First-principles data

LAK predicts that Al$_5$Ni$_4$Ru (P4/mmm, #123) has a DOS within ~0.2 eV of E$_F$ of 0.476 states/eV per atom.
DFT (LDA) predicts that ZnFeMnW (F-43m, #216) (keeping the WMnFeAl lattice) has a DOS within ~0.2 eV of E$_F$ of 1.072 states/eV per atom, a mean magnitude of the group velocity on the Fermi surface of 1.833 10⁵ m/s, an electron spin polarization in an energy window around E$_F$ of -50.60 % and a largest on-site spin moment of 0.450 μ_B.
DFT-PBEsol predicts that HfSn$_2$S$_4$Se$_2$ (C2/m, #12) (keeping the Sn$_2$PtS$_4$Se$_2$ lattice) has a DOS within ~0.2 eV of E$_F$ of 0.085 states/eV per atom.
DFT-PBEsol predicts that InAl2P2Bi (Imm2) (on the lattice of InAl2P2Sb) has a DOS within ~0.2 eV of E$_F$ of 0.039 states/eV per atom.
hybrid DFT (HSE06) gives Ti3NbC2N2 (R3m) (-4.5% uniaxial strain along [11-20], other dimensions held) a DOS within ~0.2 eV of E$_F$ of 0.273 states/eV per atom, a strain energy E$_s$ of 39.76 meV per atom and a σ (uniaxial, tension positive) of -29.80 GPa.
DFT-PBEsol gives Nb5W4Mo (P4/mmm) a DOS within ~0.2 eV of E$_F$ of 0.636 states/eV per atom.
SCAN predicts that Fe$_2$Ba$_2$O$_5$ (P4/mmm, #123) (remark: not the ground state) has a DOS within ~0.2 eV of E$_F$ of 0.343 states/eV per atom, an electron spin polarization in an energy window around E$_F$ of -69.82 % and a largest on-site spin moment of 3.942 μ_B. When BaFeO2.5 (monoclinic vacancy-ordered perovskite, P21/c) is measured, the ordered moment is 4.2 μB (for Fe, 300 K, neutron powder diffraction).
optPBE-vdW gives MgHg2ZnTe4 (R3m) a DOS within ~0.2 eV of E$_F$ of 0.486 states/eV per atom.
vdW-DF predicts that PdMg$_2$O$_3$ (Immm, #71) (applied [100]–[010] shear of +2.25%) has a DOS within ~0.2 eV of E$_F$ of 0.691 states/eV per atom, a strain energy E$_s$ of 1.337 meV per atom and a τ of 1.744 GPa.
MN12-SX predicts that SeTe (C2/m, #12) ((001) in-plane biaxial strain of +2%, no out-of-plane cell relaxation) has a DOS within ~0.2 eV of E$_F$ of 0.238 states/eV per atom and a mean magnitude of the group velocity on the Fermi surface of 8.598 10⁵ m/s.
vdW-DF3-opt1 predicts that In$_2$Ni$_4$Au$_3$ (C2/m, #12) ((001) plane strained biaxially by +1%) has a DOS within ~0.2 eV of E$_F$ of 0.556 states/eV per atom.
DFT (r2SCAN) gives Cd3SSeTe (Imm2, #44) a DOS within ~0.2 eV of E$_F$ of 0.110 states/eV per atom.